Simulation summary

## Ag2HgGeS4 [I-42m], (001) biaxial strain, ε = -2%
DFT-r2SCAN results
remark: without LO-TO splitting
top optical phonon: 382 cm⁻¹

## BP (boron phosphide) [P-6m2]
GFN1-xTB (tight binding) results
computed smallest direct gap: 0.733 eV
experimental value: BP (F-43m): smallest direct gap = 4.25 eV (film, photo- and electroreflectance)

## ScN (scandium nitride) [P-6m2]
DFT-PBEsol results
remark: without LO-TO splitting
top optical phonon: 329 cm⁻¹
experimental value: ScN (Fm-3m): highest zone-centre phonon = 340.7 cm⁻¹ (film, spectroscopic ellipsometry)

## Co9Ni2Ir [P-62m]
DFT-PBEsol results
volume: 10.8 Å³ per atom

## Na2LiH3I2ClBr3 [P1]
DFT-r2SCAN results
energy of formation: -1.01 eV per atom

## ScVB4 [P6/mmm]
r²SCAN+SOC results
computed band gap: 0.00 eV

## CaLaAuCu [F-43m]
DFT (LDA) results
density of states within about 0.2 eV of the Fermi level: 0.665 states/eV per atom
mean Fermi velocity: 4.662 10⁵ m/s
shear modulus (Hill average): 24.93 GPa
Young's modulus (Hill average): 66.82 GPa
elastic constant C11: 98.74 GPa
elastic constant C12: 55.09 GPa

## Al3GaP2Sb2 [C2]
AK13 results
hole mass (harmonic mean over directions): 0.370 m_e

## Ti4MgC2P [P-6m2]
PET-OMat-S (machine-learned potential) results
shear modulus (Hill average): 61.73 GPa
Young's modulus (Hill average): 156.3 GPa
elastic constant C11: 226.8 GPa
elastic constant C12: 65.57 GPa
elastic constant C13: 55.93 GPa
elastic constant C33: 197.0 GPa

## YPdAs [F-43m]
DFT-PBEsol results
mean electron mass: 0.07 electron masses

## In4Te3N [Pm-3m]
DFT-HSE06 results
remark: doubtful: it includes the strain energy of another functional's geometry
energy of formation: 0.34 eV per atom

## KNaGe2H6 [Pm]
DFT (LDA) results
volume: 13.4 Å³ per atom